Simulation summary

[r2SCAN] monoclinic NiCoFe₄ (space group C2/m, no. 12): Co atomic magnetic moment μ(Co) = 1.96 μB, Ni atomic magnetic moment μ(Ni) = 0.96 μB
[r2SCAN+U] rhombohedral TaVP₃O₁₂ (space group R3c, no. 161): V atomic magnetic moment μ(V) = 0.82 μB
[r2SCAN] monoclinic Rh₂Ni₂Fe₃ (space group C2/m, no. 12): Ni atomic magnetic moment μ(Ni) = 0.87 μB, Rh atomic magnetic moment μ(Rh) = 0.84 μB
[r2SCAN+U] tetragonal MnKRb₂F₆ (space group I4/m, no. 87): Mn atomic magnetic moment μ(Mn) = 3.30 μB
[r2SCAN] orthorhombic SrBa (space group Cmmm, no. 65): Ba atomic magnetic moment μ(Ba) = 0.03 μB
[r2SCAN] USeF (space group P-6m2): U atomic magnetic moment μ(U) = 2.42 μB, Se atomic magnetic moment μ(Se) = -0.05 μB
[r2SCAN+U] trigonal RhMnTeO₆ (space group P-31c, no. 163): Mn atomic magnetic moment μ(Mn) = 4.11 μB, Rh atomic magnetic moment μ(Rh) = -0.31 μB, O atomic magnetic moment μ(O) = -0.04 μB
[r2SCAN] FeGe (space group Pnma): Fe atomic magnetic moment μ(Fe) = 2.28 μB, Ge atomic magnetic moment μ(Ge) = -0.11 μB [experimental value: FeGe (B35-type hexagonal kagome (CoSn type), P6/mmm): ordered moment = 1.5 μB (single crystal, for Fe, neutron scattering)]
[r2SCAN] Mn2As (space group Pnma): As atomic magnetic moment μ(As) = 0.04 μB
[r2SCAN+U] triclinic NpPb₂CsCl₈ (space group P-1, no. 2): Np atomic magnetic moment μ(Np) = 3.70 μB
[r2SCAN] trigonal Hg₂KFr₃F₉ (space group P-3m1, no. 164): Hg atomic magnetic moment μ(Hg) = 0.16 μB
[r2SCAN+rVV10] hexagonal GaY₆As₂ (space group P-62m, no. 189): Ga atomic magnetic moment μ(Ga) = -0.09 μB